First-principles data

formula, space group, system, method, remark, result, lab value
Lu2S3, R-3c, -, AM05, -, calculated band gap 2.29 eV, band gap 3.18 eV (corundum)
rhombohedral Ge₃Si₃N₈, R3̄m, -, PBE, -, calculated widest gap near the Fermi level 1.662 eV; calculated gap between filled and empty levels 1.662 eV, -
In2Bi, P-6m2, "(11-20) surface, 13.6 Å film", LDA, -, work function 4.11 eV, -
tetragonal Sc₅N₄P, I4/m, "(0 0 1) facet, 7.1 Å film", PBE, -, work function 3.85 eV, -
orthorhombic Sn₃GeO₈, Immm, "fluorine replacing oxygen (site 1 of 3), 1 in 16", LDA, -, calculated widest gap near the Fermi level 0.464 eV; calculated gap between filled and empty levels 0.000 eV, -
tetragonal WMoO₆, P4cc, "vanadium replacing molybdenum, 1 in 4", PBEsol, "doubtful: the cells may differ in a second way, such as a distortion that only some of them made, so their differences needn't come from the stated change", substitution energy 0.97 eV, -
Nb₂CSn MAX phase, -, -, r2SCAN, -, density of states within about 0.4 eV of the Fermi level 0.462 states/eV per atom, -
rhombohedral GaP, R3̄m, "neutral gallium on the phosphorus site, under +0.75% of biaxial strain in the (0001) plane, 28-atom cell, Ga-rich", SCAN, doubtful: it includes the strain energy of another functional's geometry, formation energy 1.40 eV, -
vacancy-ordered double perovskite Rb2TiCl6, Fm-3m, "(111) surface, 17.7 Å film", WC, -, surface energy 0.08 J/m2, -
Mg2ZnCd3O6, Cm, -, LAK, -, calculated band gap 1.26 eV, -
monoclinic TaTiW₂, P2/m, -, PBEsol, -, density of states within about 0.4 eV of the Fermi level 1.040 states/eV per atom, -
cubic NbTaMo₂, Fm3̄m, "(1 1 0) facet, 4.5 Å film", PET-OMAD-S (machine-learned potential), -, surface energy 2.71 J/m2, -
rammelsbergite (NiAs₂), -, "(0 0 1) facet, 7.1 Å film", r2SCAN, -, surface energy 1.16 J/m2, -
PtTe2, P-3m1, "neutral Pt interstitial, 27-atom cell, Te-rich", PBE, doubtful: it includes the strain energy of another functional's geometry, formation energy 2.77 eV, -
hexagonal Rb₃As, -, "(0001) facet, 16.3 Å film", PET-OMat-S (machine-learned potential), -, surface energy 0.15 J/m2, -
tetragonal RbNaHI, P4mm, "tellurium replacing iodine, 12.5% Te", PBE, -, lattice constant a 4.325 Å; lattice constant c 7.463 Å; mean distance from the doped site to its 4 nearest neighbours 3.208 Å; change in volume per atom -0.185 %, -
monoclinic In₆N₅P, Cm, "gallium replacing indium (site 4 of 6), 1 in 18", PBE, -, lattice constant a 13.55 Å; lattice constant b 3.631 Å; lattice constant c 8.706 Å; mean distance from the doped site to its 4 nearest neighbours 2.106 Å; change in volume per atom -1.486 %, -
IrCoPd2As2, Pmn21, "Ni substituting for Pd (13-fold site), 25% Ni", LAK, -, density of states within about 0.4 eV of the Fermi level 0.402 states/eV per atom, -
rhombohedral In₄AlPAs₄, R3m, "(112̄0) facet, 4.3 Å film", PBE, -, surface energy 0.40 J/m2, -
orthorhombic Nb₂CN, Imm2, "(1 0 0) facet, 7.5 Å film", PBE, -, work function 3.97 eV, -
trigonal CaAl₂Ge₂, P3̄m1, "(112̄0) facet, 6.3 Å film", PBE, -, surface energy 0.83 J/m2, -
Nb6Fe7, R-3m, -, PBEsol, -, density 8.979 g/cm³; mean distance to the nearest neighbour 2.530 Å; lattice constant a 4.804 Å; lattice constant c 26.32 Å; mean distance from Nb to its 14 nearest neighbours 2.842 Å, -
orthorhombic RuCoNi₂Si₈, Cmmm, "silver replacing nickel, 1 in 4", r2SCAN, -, density of states within about 0.4 eV of the Fermi level 0.229 states/eV per atom, -
tetragonal BaMg₄Si₃, P4/mmm, "neutral barium-site vacancy, 32-atom cell, from the pure elements", PBEsol, -, formation energy 3.19 eV, -
L12 Pd3Sn, Pm-3m, "(111) surface, 13.8 Å film", PBEsol, -, work function 4.89 eV, -
orthorhombic TaWO₄, Cmmm, "bromine replacing oxygen (next to 2 Ta and 1 W), 3.12% Br", r2SCAN, -, density of states within about 0.4 eV of the Fermi level 0.406 states/eV per atom, -
monoclinic Zn₄CdS₃Se₂, Cm, -, revPBE+D3(BJ), doubtful: it includes the strain energy of another functional's geometry, energy of mixing from Cd5S3Se2 and Zn5S3Se2 in the Cm structure 6.609 meV/atom, -
trigonal Si₂CGe, P3m1, -, PBEsol, -, lattice constant a 3.418 Å; lattice constant c 11.90 Å; density 3.886 g/cm³; mean distance to the nearest neighbour 2.061 Å; shortest distance between two atoms 1.898 Å, -
Ru, -, "thin film exposing the (101̄0) face, about 9 Å thick, with Pd for the outermost Ru", LDA, -, work function 5.34 eV, -
trigonal GaAlP₂, P3m1, "(112̄0) facet, 5.8 Å film", PBEsol, -, ionization potential 5.69 eV, -
layered hexagonal AlN, -, "(0001) facet, 8.4 Å film", PBE, -, calculated smallest direct gap 3.631 eV, "AlN (F-43m): smallest direct gap 5.93 eV (film, spectroscopic ellipsometry)"
2H-SnS₂, P3̄m1, "2D slab, 2 layers", PBE+D3(BJ), -, ionization potential 6.72 eV, SnS2 (P-3m1): ionisation energy 6.54 eV